Calculated properties

DFT (LDA) predicts that BCIn2Ni2Rh4 (I4/mmm) has a DOS within ~0.4 eV of EF of 0.441 states/eV per atom.
DFT-PBEsol gives a (10-10) film of KCoCl3 (about 12 Å thick (on the ordered crystal's own axes), with Na for the outermost K) an average nearest-neighbour interatomic distance of 2.512 Å, a thickness t measured between outermost atomic centres of 9.571 Å and a substituent–host NN distance in the slab of 2.739 Å.
DFT-HSE06 predicts that a neutral Al-on-In antisite defect (site 4 of 4) in Al3As8In5 (P222) (32-atom supercell, elemental reference states) (remark: doubtful: it includes the strain energy of another functional's geometry) has an energy of formation of -0.42 eV.
MACE-MPA-0 (machine-learned potential) predicts that Ba2CaO6Sr3 (C2) has a bulk modulus of 77 GPa.
DFT-HSE06 gives the (010) surface of BeCuGaSe3 (Cm) (5.7 Å film) a computed Eg^dir of 2.058 eV.
PET-OMAD-S (machine-learned potential) predicts that Ba6S5 (C2/m) has a volume of 34.3 Å³/atom.
DFT-HSE06 gives Co5Fe3Mn3Si5 (R3m) (remark: doubtful: it includes the strain energy of another functional's geometry) a formation energy from the elements of -0.18 eV atom⁻¹.
HISS gives Co3Ta(100) surface (I4/mmm) (5.4 Å slab) (remark: doubtful: it includes the strain energy of another functional's geometry) a surface energy of 1.72 J m-2.
DFT-PBEsol predicts that the (11-20) surface of TaTi2SiC4 (P3m1) (4.9 Å film) has a surface energy of 2.08 J m-2.
DFT-r2SCAN gives AgAlHg2Te4 (I-42m) a volume of 33.0 Å³/atom.
HISS predicts that Hg substituting for Zn in CrPd6Zn (Pmmm) (1 in 4) has a DOS within ~0.4 eV of EF of 0.393 states/eV per atom, a spin polarization near the Fermi level of -36.02 %, a total spin magnetic moment of the cell of 3.898 Bohr magnetons and a maximum spin magnetic moment on a single atom of 3.733 Bohr magnetons.
HISS gives Ga3Mg3Pd2Rh (P-62m) a DOS within ~0.4 eV of EF of 0.284 states/eV per atom.
DFT (LDA) predicts that a neutral Y vacancy defect (site 4 of 4) in Ga3Y5 (C2/m) (32-atom supercell) has a DOS within ~0.4 eV of EF of 1.060 states/eV per atom.
DFT (LDA) predicts that Ta4W(100) surface (I4/m) (10.9 Å slab) has a DOS within ~0.2 eV of EF of 1.044 states/eV per atom.
DFT-PBEsol predicts that O on the N site (site 1 of 4) in CHf4N4Zr (I4mm) (1 out of 20) has an energy of substitution of -1.26 eV.
DFT (LDA) predicts that the (100) surface of TlFeS2 (C2/m) (10.1 Å film) (remark: not the ground state; doubtful) has an electron work function of 4.16 eV.
DFT-HSE06 predicts that Ag5Se6Sn(010) surface (C2/m) (11.6 Å slab) has an electron work function of 5.18 eV.
HSE06+D3(BJ) predicts that a neutral Sn vacancy defect (next to 4 S and 2 Se) in S3Se4Sn4Te (Pm) (24-atom supercell, elemental reference states) (remark: doubtful: it includes the strain energy of another functional's geometry) has an energy of formation of 4.65 eV.
r2SCAN+rVV10 gives Na2CrO4 (I-42m) a volume of 17.0 Å³/atom. Measurements on Na2CrO4 (Cmcm) find a volume of 13.84 Å³/atom (diffraction).
DFT (LDA) gives Ba2CuO3(100) surface (Immm) (9.4 Å slab) (remark: doubtful: it includes the strain energy of another functional's geometry) a surface energy of 1.36 J m-2.
DFT-r2SCAN gives the (010) surface of CaPtSi (Pnma) (4.3 Å film) a DOS within ~0.2 eV of EF of 0.554 states/eV per atom.
DFT-r2SCAN gives Ir substituting for Co in Sc4CoAl3 (P4/mmm) (1 in 4) an energy of substitution of -1.70 eV.
DFT-HSE06 gives the (110) surface of TiTe4 (P4/mcc) (9.1 Å film) a computed Eg^dir of 0.498 eV.
DFT-r2SCAN predicts that GeHf4Ni (I422) has a lattice parameter along the a axis of 6.470 Å, a length of lattice vector c of 5.328 Å, a density of 12.59 g cm⁻³, an average nearest-neighbour interatomic distance of 2.737 Å and a smallest interatomic separation of 2.664 Å.